r2SCAN predicts that rock-salt tantalum monocarbide ([110] axis strained uniaxially by +1.5%) has a volume of 11.2 Å³/atom. When unstrained TaC (Fm-3m) is measured, the volume is 11.04 Å³/atom (diffraction).
r2SCAN gives CoPdGe4 (R-3m) ((0001) in-plane biaxial strain of -3%) (remark: doubtful) an energy relative to the unstrained cell of 3.467 meV/atom.
BEEF-vdW gives Ni4Au (C2/m) a density of states within about 0.4 eV of the Fermi level of 1.438 states/eV per atom, a spin polarisation near the Fermi level of -69.75 % and a largest spin moment on one atom of 0.691 μB.
PBEsol gives HgSb2S2Cl2 (C2/m) a hole mass (harmonic mean over directions) of 0.341 m_e, a shear modulus (Hill average) of 8.36 GPa, a Young's modulus (Hill average) of 21.67 GPa, a Poisson's ratio (Hill average) of 0.296 and a longitudinal speed of sound in a polycrystal of 2.355 km/s.